First-principles data

At the r²SCAN level, MnCo2Se4 in C2/m, #12 shows a one-dimensional rms displacement of Co atoms at 0 K of 0.040 Å, a one-dimensional rms displacement of Mn atoms at 0 K of 0.049 Å and a one-dimensional rms displacement of Se atoms at 0 K of 0.040 Å. According to r²SCAN, Ca9Sn3N2 in P-3m1 has a largest phonon frequency in the Brillouin zone of 430 cm⁻¹, a mean vibrational frequency of 182 cm⁻¹, a Debye temperature from the mean phonon frequency of 349 K, a largest phonon band gap of 73 cm⁻¹, a zero-point energy (ZPE) of 33.8 meV atom⁻¹ and a specific heat cv at 298 K of 0.432 kJ/(kg K). According to r²SCAN, Al12CaSi4O27 in P-3, #147 (absolute temperature 300 K) has a frequency ω at which the normalized cumulative κL of 100 nm grains reaches 50% of 153 cm⁻¹ and a frequency ω at which the normalized cumulative κL of 100 nm grains reaches 90% of 374 cm⁻¹. According to r²SCAN+U, TiFeF6 in C2, #5 (remark: has imaginary modes) has a frequency of the most unstable phonon mode of -351 cm⁻¹, a largest phonon frequency in the Brillouin zone of 704 cm⁻¹ and a frequency of the uppermost LO branch as q → 0 of 704 cm⁻¹. At the r²SCAN + SOC level, conduction electrons in Al2ZnSe2S2 in C2, #5 shows a thermoelectric power at 300 K and a carrier density of 1e+18 cm⁻³ of -346 μV/K, a thermoelectric power at 300 K and a carrier density of 1e+19 cm⁻³ of -164 μV/K and a thermoelectric power at 300 K and a carrier density of 1e+20 cm⁻³ of -56 μV/K. According to r²SCAN, Ba3Si6O9N4 in P3, #143 has a no of 1.774 and a refractive index for light polarized along the c axis of 1.754. According to r²SCAN, Hf(CN2)2 in Pbcn has an average second-order on-site IFC of Hf atoms of 328 N/m, an average second-order on-site IFC of C atoms of 917 N/m and an average second-order on-site IFC of N atoms of 546 N/m. At the HSE06 + SOC level, conduction electrons in GaCuSr2O3S in P4/nmm, #129 shows a thermoelectric power at 600 K and a carrier density of 1e+18 cm⁻³ of -437 μV/K, a thermoelectric power at 600 K and a carrier density of 1e+19 cm⁻³ of -244 μV/K and a thermoelectric power at 600 K and a carrier density of 1e+20 cm⁻³ of -85 μV/K. At the r²SCAN level, WHf2CaO8 in Cmmm, #65 (remark: has imaginary modes) shows a frequency of the most unstable phonon mode of -16 cm⁻¹ and a largest phonon frequency in the Brillouin zone of 883 cm⁻¹. According to r²SCAN+rVV10 and r²SCAN, Sr2B2S5 in P1, #1 has a strongest IR peak position of 763 cm⁻¹, an absolute infrared intensity of the most intense band of 1392 km/mol, a total infrared intensity of 3738 km/mol and a maximum polar LO phonon wavenumber of 972 cm⁻¹. According to r²SCAN+U and HSE06, perovskite sodium nickel fluoride has an ε(0) of 6.1. Experiment gives NaNiF3 (Pnma) a static permittivity of 7.9 (single crystal, along b, 295 K, capacitance at 100 kHz). According to r²SCAN, luzonite-type In0.25Ga0.75P in P-43m, #215 (remark: without LO-TO splitting) has a highest optical phonon frequency at Γ of 368 cm⁻¹. At the r²SCAN+U and HSE06 level, helvite (Mn4Be3Si3O12S) shows a maximum polar LO phonon wavenumber of 1025 cm⁻¹. At the r²SCAN level, Gd2SrO4 in Pnma, #62 shows an orientation-averaged linear expansion coefficient α(300 K) of 11.5 ppm/K, a full-QHA average linear expansion coefficient α at 300 K of 11.9 ppm/K, a Grüneisen parameter γ at 300 K of 1.49, a thermal pressure slope αV·KT at 300 K of 3.5 MPa/K, a zero-point lattice expansion ΔV/V of 0.63 % of volume and a 300 K volume of 15.33 Å^3/atom. As measured, it has a volume of 15.12 Å³/atom (diffraction). According to r²SCAN, Sr3P14 in P21/c (at 300 K) has an a-axis κph within one 100 nm crystallite of 0.64 W/m·K, an intragrain lattice thermal conductivity along b for a grain size of 100 nm of 0.41 W/m·K and a c-axis lattice thermal conductivity of a single 100 nm grain of 0.50 W/m·K. According to r²SCAN + SOC, mobile holes (h⁺) in AuNa2KO2 in Pnnm, #58 (remark: The holes are so heavy that they may hop rather than move in bands, which the calculation assumes) has a thermoelectric power at 300 K and a carrier density of 1e+18 cm⁻³ of 783 μV/K, a thermoelectric power at 300 K and a carrier density of 1e+19 cm⁻³ of 585 μV/K, a thermoelectric power at 300 K and a carrier density of 1e+20 cm⁻³ of 387 μV/K and a thermoelectric power at 300 K and a carrier density of 1e+21 cm⁻³ of 190 μV/K. At the r²SCAN+rVV10 level, BaSbSe2F in P-1, #2 (absolute temperature 300 K) shows a frequency ω at which the normalized cumulative κL of 100 nm grains reaches 50% of 40 cm⁻¹ and a frequency ω at which the normalized cumulative κL of 100 nm grains reaches 90% of 198 cm⁻¹. At the r²SCAN level, B-tantalum pentoxide (absolute temperature 600 K) shows a phononic part of the thermal conductivity for heat flow along the crystallographic a axis of 3.6 W/m·K, a κph ∥ b of 4.8 W/m·K and a lattice thermal conductivity along the c axis of 5.7 W/m·K. At the r²SCAN level, L12 CrPt3 in Pm-3m (at 600 K) (remark: metallic, and in good metals electrons carry most of the heat; by PBEsol, their part is 25 W/(m K) at 300 K; the lattice part leaves out scattering by electrons, so may be too high) shows a phonon thermal conductivity (κph) of 2.8 W/m·K, a κL (isotopically pure) of 2.8 W/m·K, a lattice thermal conductivity κL for 100 nm grains of 2.3 W/m·K, a lattice heat diffusivity of 1.0 mm²/s, a ρc_v of 2.76 MJ/(m³ K) and a Cv-weighted anharmonic phonon linewidth as % of frequency of 2.8. At the r²SCAN+U level, GaCoCuO4 in Imma, #74 (absolute temperature 600 K) shows a 50% thermal conductivity accumulation frequency of 72 cm⁻¹ and a 90% thermal conductivity accumulation frequency of 178 cm⁻¹. At the HSE06 + SOC level, electrons in Ag3AsS4 in Pmn21 shows a maximum PF/τ at 900 K with a Seebeck coefficient of at least 100 μV/K in magnitude of 8.5 ×10¹⁰ W/(m K² s). According to HSE06 + SOC, mobile holes (h⁺) in MgTa2O6 (magnesium tantalate) in Pbcn, #60 (remark: The holes are so heavy that they may hop rather than move in bands, which the calculation assumes) has a thermoelectric power at 900 K and a carrier density of 1e+18 cm⁻³ of 875 μV/K, a thermoelectric power at 900 K and a carrier density of 1e+19 cm⁻³ of 677 μV/K, a thermoelectric power at 900 K and a carrier density of 1e+20 cm⁻³ of 478 μV/K and a thermoelectric power at 900 K and a carrier density of 1e+21 cm⁻³ of 281 μV/K. According to r²SCAN, Sn2IrEu in Cmcm, #63 has a net magnetization of 0.00 μB per atom. According to HSE06 + SOC, conduction electrons in MoMg3N4 in Pmn2_1, #31 has a highest power factor normalised by the relaxation time at 300 K of 19 ×10¹⁰ W/(m K² s), a highest power factor normalised by the relaxation time at 600 K of 28 ×10¹⁰ W/(m K² s) and a highest power factor normalised by the relaxation time at 900 K of 28 ×10¹⁰ W/(m K² s).